First-principles data

Formula, Space group, System, Method, Result, measured
VMg3O4, P2/c, biaxially strained by -1.2% in the (100) plane, r2SCAN+rVV10, magnetic moment per atom 0.00 μB per atom, -
ZnIr3Sc2, P-3m1, -, HSE, elastic stiffness constant C33 317.8 GPa; elastic stiffness constant C44 79.76 GPa; Hill-averaged Poisson ratio 0.303; isotropic aggregate V_P 4.835 km s⁻¹; v_t (polycrystal) 2.571 km s⁻¹; Debye temperature derived from elastic moduli 343.5 K, -
SO3, P21/c, biaxially strained by +3% in the (010) plane, rVV10, E_strain 2.018 meV per atom; half-trace of the in-plane stress tensor (compression negative) 0.724 GPa, -
Hg4MgS4Te, Imm2, -, optB86b-vdW, calculated band gap 0.00 eV, -
La3GeTe2, P-3m1, -, PET-OMAD-S (machine-learned potential), VRH shear modulus G 22.65 GPa; E_Hill 59.57 GPa; elastic stiffness constant C11 84.15 GPa; elastic stiffness constant C12 34.77 GPa; elastic stiffness constant C13 43.82 GPa; elastic stiffness constant C33 70.76 GPa, -
TaTiSi2As2, P4mm, -, r²SCAN, electronic density of states near the Fermi level (within about 0.2 eV) 0.261 states/eV per atom; direction-averaged ω_p 3.642 eV; in-plane Drude plasma frequency 4.202 eV; c-axis unscreened plasma energy 2.114 eV; directionally averaged resistivity–mean free path product 20.66 10⁻¹⁶ Ω m²; ab-plane ρ × λ 15.69 10⁻¹⁶ Ω m², -
SnBr2, C2/m, at 4 GPa, HSE, calculated smallest direct gap 2.325 eV, "SnBr2 (Pnma) at ambient pressure: band gap 3.4 eV (powder, 300 K, diffuse reflectance)"
InAlMgSe4, Imma, -, HSE, electron effective mass m* 0.32 m0, -